DFT results

Task: estimate the SevenNet-0+D3(BJ) (machine-learned potential) result for Cd1 Cl4 K2 (space group C2/m, #12).
Answer: G_Hill 11.08 GPa, E_VRH 28.60 GPa, VRH Poisson's ratio 0.291, aggregate compressional wave velocity VP 3.593 km/s, S-wave velocity of the polycrystalline material 1.951 km/s and θD from the mean sound velocity 215.8 K

Task: estimate the PET-OMat-S (machine-learned potential) result for Ta1 Zn1 (space group P4/nmm, #129).
Answer: average volume per atom 17.1 A^3/atom

Q: What does SevenNet-l3i5 (machine-learned potential) give for Pb3Hg2S5 (space group C2/m)?
A: The bulk modulus B is 42 GPa.

Q: What does TM give for CoPdS3 (space group R3c) (remark: doubtful: it includes the strain energy of another functional's geometry)?
A: The E_form is -0.33 eV atom⁻¹.

Q: What does HSE06+D3 give for C6H10S2 (space group P2_1/c, #14) (-0.75% equibiaxial strain in (001))?
A: The average volume per atom is 10.7 A^3/atom.

Q: What does MACE-MPA-0 (machine-learned potential) give for Ca3 Mg1 Si6 (space group Pm, #6) (remark: doubtful: it relaxed to a cell whose proportions differ from the given one's by over 8%)?
A: The min. optical phonon freq. at Γ (imag. as negative) is 41.09 cm⁻¹.

Q: What does HSE give for Sr2FeAsO6 (space group I4/m) (spins alternating (101) planes)?
A: The largest local magnetic moment (spin contribution) is 4.177 μB and the median energy of optical transitions is 9.471 eV.

Q: What does DFT-LDA give for CaH2 (space group Fm-3m) (started as Pa-3)?
A: The energy relative to the rutile phase is -124.0 meV atom⁻¹.

Q: What does GGA-PBEsol give for Ge1 Ni7 (space group Fm-3m, #225)?
A: The average volume per atom is 10.7 A^3/atom.

Task: estimate the GGA-PBEsol result for Co2 Ni2 Ru1 Si10 (space group R3m, #160).
Answer: E_form -0.51 eV atom⁻¹

Task: estimate the HSE result for Au2 In1 Mg1 (space group Fm-3m, #225).
Answer: theoretical band gap 0.00 eV

Q: What does r²SCAN+rVV10 give for Mo2NbTe6 (space group C2/m)?
A: The E_form is -0.29 eV atom⁻¹.

Q: What does r²SCAN give for tetragonal scheelite lutetium niobate (+1.6% equibiaxial strain in (001)) (remark: doubtful)?
A: The reciprocal of the direction-averaged inverse hole effective mass is 2.120 mₑ.

Task: estimate the GGA-PBEsol result for Cd2 Cu4 Hf1 S8 Sn1 (space group Amm2, #38) (uniaxial strain ε = +1.6% along [100]).
Answer: strain energy Es 1.069 meV atom⁻¹ and uniaxial tensile stress (negative in compression) 1.118 GPa

Q: What does mTASK give for Mg2SiO4 (space group C2/m)?
A: The reciprocal of the direction-averaged inverse hole effective mass is 4.053 mₑ and the median energy of optical transitions is 16.16 eV.

Task: estimate the DFT-LDA result for CaCoSn (space group P4/nmm).
Answer: D(E) averaged from about 0.2 eV below to about 0.2 eV above EF 1.022 states/eV per atom and largest local magnetic moment (spin contribution) 0.003 μB

Q: What does DFT-LDA give for Ge4 Ir1 Pd2 (space group P-1, #2) (uniaxial strain ε = -2% along [001])?
A: The D(E) averaged from about 0.2 eV below to about 0.2 eV above EF is 0.330 states/eV per atom.

Q: What does r²SCAN+rVV10 give for C3 Ge2 Si4 Sn1 (space group Imm2, #44) (-1% equibiaxial strain in (100))?
A: The longest Si–neighbour distance in the first coordination sphere is 1.917 Å and the out-of-plane strain ε⊥ for the (100) orientation is 0.412 %.

Q: What does HSE06+BSE give for ordered Ba0.25Ca0.75O (space group Cmmm, #65) (P = 4.5 GPa)?
A: The BSE refractive index at 589 nm is 2.019.

Task: estimate the r²SCAN result for rutile VO2 (space group P42/mnm) (+1.5% uniaxial strain along [110]).
Answer: D(E) averaged from about 0.2 eV below to about 0.2 eV above EF 0.463 states/eV per atom, degree of spin polarisation around EF 100 %, largest local magnetic moment (spin contribution) 1.146 μB, strain energy Es 2.988 meV atom⁻¹ and uniaxial tensile stress (negative in compression) 6.761 GPa

Task: estimate the SevenNet-l3i5 (machine-learned potential) result for Cr1 Mo1 N4 V2 (space group P-6m2, #187).
Answer: bulk modulus B 304 GPa

Task: estimate the r²SCAN result for La1 Se2 Tl1 (space group R-3m, #166).
Answer: E_form -1.68 eV atom⁻¹

Q: What does TASK give for Ca3HfMn2O9 (space group P-3m1)?
A: The net magnetization is 0.00 μB per atom.

Task: estimate the BEEF-vdW result for Hf4 N4 Ru1 (space group I4/m, #87).
Answer: D(E) averaged from about 0.2 eV below to about 0.2 eV above EF 0.500 states/eV per atom

Task: estimate the HSE result for Ba1 Bi2 Zn1 (space group I4/mmm, #139) (remark: doubtful: it includes the strain energy of another functional's geometry).
Answer: E_form -0.61 eV atom⁻¹

Q: What does GGA-PBEsol give for MgHfPtZn (space group P42/mmc)?
A: The D(E) averaged from about 0.4 eV below to about 0.4 eV above EF is 0.429 states/eV per atom.

Task: estimate the GGA-PBEsol result for Hf3 O8 V1 (space group Pm, #6).
Answer: average volume per atom 19.1 A^3/atom

Task: estimate the GGA-PBEsol result for zinc telluride (space group P6_422, #181).
Answer: bulk modulus B 56 GPa
In experiments on ZnTe (F-43m), the bulk modulus is 50.9 GPa.

Task: estimate the r²SCAN result for cubic V4GaS8 ((001)-plane biaxial strain: +1.5%, cell clamped out of plane).
Answer: average nearest-neighbor distance 2.278 Å, shortest Ga nearest-neighbour distance 2.294 Å and longest Ga–neighbour distance in the first coordination sphere 2.294 Å

Task: estimate the SevenNet-0 (machine-learned potential) result for Cd3 Mg2 S6 Zn1 (space group P2/m, #10).
Answer: E_form -0.78 eV atom⁻¹

Task: estimate the r²SCAN+rVV10 result for molybdenum(VI) oxide (space group Cmcm, #63) (uniaxial strain ε = -1% along [100]).
Answer: theoretical min. direct gap 1.232 eV
Measurements on MoO3 (orthorhombic alpha-MoO3, Pnma) find a smallest direct gap of 3.2 eV (nanostructure, diffuse reflectance spectroscopy).

Task: estimate the r²SCAN result for Cd1 H6 Sr2 (space group P-3m1, #164).
Answer: theoretical band gap 1.45 eV